Calculations on Zr2NbSe4 (C2/m) with r²SCAN yield a bulk modulus B0 of 78 GPa. Calculations on VPt7Ge2 (I4/mmm) with r²SCAN yield a bulk modulus B0 of 213 GPa. Calculations on HfTaMn2Ir2Al2 (P-4m2) with r²SCAN yield a bulk modulus B0 of 176 GPa. With r2SCAN+rVV10, we obtain for C5H8S2 (P21/c) a bulk modulus B0 of 13 GPa. Calculations on La2CuTe (Cmcm) with r2SCAN+rVV10 yield a bulk modulus B0 of 56 GPa. Calculations on Sc6CN2 (C2/m) with r²SCAN yield a bulk modulus B0 of 100 GPa. Calculations on ScRhCuZn (I-4m2) with r²SCAN yield a bulk modulus B0 of 139 GPa. With r²SCAN, we obtain for Nb2V2CoNi (Amm2) a bulk modulus B0 of 196 GPa. Calculations on Y8CoZn2 (C2/m) with r²SCAN yield a bulk modulus B0 of 51 GPa. Calculations on Sn3TeSe6 (P21/m) with r2SCAN+rVV10 yield a bulk modulus B0 of 28 GPa. With r²SCAN, we obtain for TaAl (Cmmm) a bulk modulus B0 of 167 GPa. With r²SCAN, we obtain for Sr5Si4 (C2/m) a bulk modulus B0 of 38 GPa. Calculations on Ho2Mo3Si4 (P21/c) with r²SCAN yield a bulk modulus B0 of 168 GPa. With r²SCAN, we obtain for PtAuSb4 (P21/c) a bulk modulus B0 of 96 GPa. Calculations on YZn12 (I4/mmm) with r²SCAN yield a bulk modulus B0 of 95 GPa. With r2SCAN+U, we obtain for LaMnAl11O19 (P63mc) a bulk modulus B0 of 206 GPa. Calculations on VOF (P21) with r2SCAN+U yield a bulk modulus B0 of 169 GPa. With r2SCAN+rVV10, we obtain for Ga2Te5 (I4/m) a bulk modulus B0 of 24 GPa. Experiment gives Sc2O3 (Ia-3) a bulk modulus of 189 GPa (powder, equation of state). Calculations on cubic Sc2O3 with r²SCAN yield a bulk modulus B0 of 182 GPa. Calculations on LaAu6Al3 (P1) with r²SCAN yield a bulk modulus B0 of 106 GPa. With r²SCAN, we obtain for Zr3NiSi3 (C2/m) a bulk modulus B0 of 159 GPa. Calculations on La2AgAuSi2 (P-6m2) with r²SCAN yield a bulk modulus B0 of 87 GPa. Calculations on Mg3Co2Ga7 (C2/c) with r²SCAN yield a bulk modulus B0 of 84 GPa. With r2SCAN+U, we obtain for ScMo2O6 (P21) a bulk modulus B0 of 215 GPa. With r²SCAN, we obtain for Nb4InB2S (P-6m2) a bulk modulus B0 of 165 GPa. Calculations on AgNiCo3O8 (C2/m) with r2SCAN+U yield a bulk modulus B0 of 96 GPa. Calculations on SrAu2Sn (P63/mmc) with r²SCAN yield a bulk modulus B0 of 52 GPa. Calculations on NdAsO4 (P21/c) with r²SCAN yield a bulk modulus B0 of 115 GPa. With r²SCAN, we obtain for LaIrSi3 (I4mm) a bulk modulus B0 of 130 GPa. Calculations on Ni2ZnSi (P4/mmm) with r²SCAN yield a bulk modulus B0 of 180 GPa. With r²SCAN, we obtain for SrLaRu2Ge2 (P4mm) a bulk modulus B0 of 55 GPa. Calculations on K2NaBP2 (C2/m) with r2SCAN+rVV10 yield a bulk modulus B0 of 23 GPa.